C5H5Cl3Ti (P21/m) | HSE06+D3(BJ) | volume per atom 14.0 Å³ per atom [experiment: volume 14.71 Å³/atom (296 K, diffraction)]
MoWC₂ (P6̄m2, hexagonal) | HSEsol | volume per atom 10.1 Å³ per atom
ZnAsP (I2₁2₁2₁, orthorhombic) | mBEEF | volume per atom 20.2 Å³ per atom
HfRu₂Cu (P4/mmm, tetragonal) | rSCAN | volume per atom 14.5 Å³ per atom
Pd6CuAuIn2 (P-1), -0.8% biaxial strain in the (001) plane | PET-OMat-S (machine-learned potential) | volume per atom 16.1 Å³ per atom
Sn₅Se₂I₆ (C2/m, monoclinic) | r2SCAN+rVV10 | volume per atom 35.3 Å³ per atom
Ge2Hg2STe3 (P4/mmm) | SevenNet-0 (machine-learned potential) | volume per atom 27.2 Å³ per atom
ScGaN2 (Cm) | MACE-MPA-0 (machine-learned potential) (remark: doubtful: it relaxed to a cell whose proportions differ from the given one's by over 8%) | volume per atom 11.3 Å³ per atom
Au₂CuBi (Fm3̄m, cubic) | r²SCAN | volume per atom 19.5 Å³ per atom
MgZn₄Se₄Te (R3m, rhombohedral) | MACE-MPA-0+D3(BJ) (machine-learned potential) | volume per atom 24.6 Å³ per atom
Sr₂PdGa₃ (Fmmm, orthorhombic) | GGA-PBEsol | volume per atom 24.4 Å³ per atom
Mn₂CoGe (P4/mmm, tetragonal), -3% biaxial strain in the (001) plane | MACE-MPA-0 (machine-learned potential) | volume per atom 11.8 Å³ per atom